First-principles data

cubic Cu3TiS4 (P-43m, no. 215) | DFT (PBEsol) | volume 19.3 Å³/atom
orthorhombic TiHfB4 (Immm, no. 71) | hybrid DFT (HSE06) | density of states within about 0.2 eV of the Fermi level 0.103 states/eV per atom
monoclinic Zr3HfSc (Cm, no. 8), +2.4% (001) biaxial strain | hybrid DFT (HSE06) | lowest optical phonon at the zone centre (negative if imaginary) 60.95 cm⁻¹
trigonal Ag2Cd2CaBa (P-3m1, no. 164) | DFT (PBEsol) | volume 26.8 Å³/atom
monoclinic PtHfSr2O6 (C2/m, no. 12), +3% (001) biaxial strain | r2SCAN+D3(BJ)-ATM | calculated smallest direct gap 2.119 eV
Nb6BiSb (Pm-3) | PET-OMAD-S (machine-learned potential) | shear modulus (Hill average) 74.24 GPa | Young's modulus (Hill average) 193.4 GPa | highest zone-centre vibration of the computed cell 224.3 cm⁻¹ | energy of mixing from Nb3Sb and Nb3Bi in the Pm-3n structure 1.192 meV/atom | Poisson's ratio (Hill average) 0.302 | longitudinal speed of sound in a polycrystal 5.108 km/s
In3GaAl2As6 (P3m1) | PET-MAD-S 1.6+D3(BJ) (machine-learned potential) | shear modulus (Hill average) 31.58 GPa | Young's modulus (Hill average) 81.21 GPa | elastic constant C11 107.4 GPa | elastic constant C12 46.32 GPa | elastic constant C13 31.80 GPa | elastic constant C33 134.4 GPa
orthorhombic Ga4P3As (Pmm2, no. 25) | GFN1-xTB (tight binding) | lowest optical phonon at the zone centre (negative if imaginary) 69.06 cm⁻¹
hexagonal Al3CuAuNiZr3 (P-6, no. 174) | PET-OMat-S (machine-learned potential) | volume 17.2 Å³/atom
Ba2Zn2SiGe (P-6m2) | DFT (r2SCAN) | lowest optical phonon at the zone centre (negative if imaginary) 66.23 cm⁻¹
trigonal MnCaCs2Br6 (P-3m1, no. 164) | DFT (PBEsol) | volume 34.0 Å³/atom
triclinic GaKGeSeS3 (P1, no. 1) | PET-OMAD-S+D3(BJ) (machine-learned potential) | bulk modulus 24 GPa
BaCaSnBi (Pmmm) | DFT (r2SCAN) | density of states within about 0.2 eV of the Fermi level 0.469 states/eV per atom | mean Fermi velocity 8.116 10⁵ m/s
Ta2W2Nb (C2/m) | DFT (PBEsol) | bulk modulus 243 GPa
rhombohedral CuPd (R-3m, no. 166) | EAM (force field) | volume 13.5 Å³/atom [experiment: CuPd (Pm-3m): volume 13.34 Å³/atom (diffraction)]
tetragonal AgNi3Fe2 (P4/mmm, no. 123) | DFT (LDA) | density of states within about 0.2 eV of the Fermi level 0.858 states/eV per atom | spin polarisation near the Fermi level -29.47 % | largest spin moment on one atom 2.393 μB